SnHgTl2Te4 (I-42m, #121), (100)-oriented surface, 12.6 Å thick film | HSE06 | electron affinity: 4.38 eV
Sn2Ga3PtCa3 (P31m, #157), Sn-site In, sublattice concentration 1/6 | PET-MAD-S 1.6 (machine-learned potential) | substitution energy: 0.31 eV
RuZrI6 (P31m, #157), Zr-site Sc, sublattice concentration 1/6 | r2SCAN+D3(BJ) | lattice constant a: 7.176 Å | lattice constant c: 6.515 Å | mean distance from the doped site to its 7 nearest neighbours: 2.932 Å | change in volume per atom: -0.263 %
GaInS2Se (Cmc2_1, #36), sheet, 3-layer | HSE06+D3 (remark: doubtful: the cell may not be fully relaxed) | calculated band gap: 2.62 eV
VNi2AgS4 (P-42m, #111), vanadium-site Sn, sublattice concentration 1/4 | r2SCAN | density of states within about 0.4 eV of the Fermi level: 0.381 states/eV per atom | spin polarisation near the Fermi level: -72.58 % | net spin moment of the cell: 9 μB | largest spin moment on one atom: 1.009 μB
ordered Cd0.5Zn0.5S0.5Se0.5 (Pmn2_1, #31), (100)-oriented surface, 4.0 Å thick film | HSE06 | calculated band gap: 3.50 eV [experiment: Cd0.5Zn0.5S0.5Se0.5 (wurtzite, P63mc): band gap = 2.43 eV (film, 300 K, optical transmission)]
ordered ReS0.5SeTe0.5 (P-1, #2), sheet, thickness 1 layer | HISS | electron affinity: 3.84 eV
Ge5Si (P31m, #157), Si-site Al, sublattice concentration 1/6 | MACE-MPA-0 (machine-learned potential) | substitution energy: 0.13 eV
PtNi2CuAl4 (P4mm), Ge substituting for Al (next to 6 Al and 8 Ni), 1 in 16 | PET-MAD-S 1.6 (machine-learned potential) | substitution energy: 1.38 eV
zinc metasilicate ilmenite, Zn-site Na, sublattice concentration 1/8 | r2SCAN+D3(BJ)-ATM | net spin moment of the cell: 1 μB | largest spin moment on one atom: 0.062 μB
InIr2W (P4/mmm, #123), (110)-oriented surface, 12.1 Å thick film | r2SCAN | calculated band gap: 0.00 eV
ordered Ga0.6Al0.4P (Imm2, #44), (100)-oriented surface, 7.7 Å thick film | LDA | ionization potential: 5.52 eV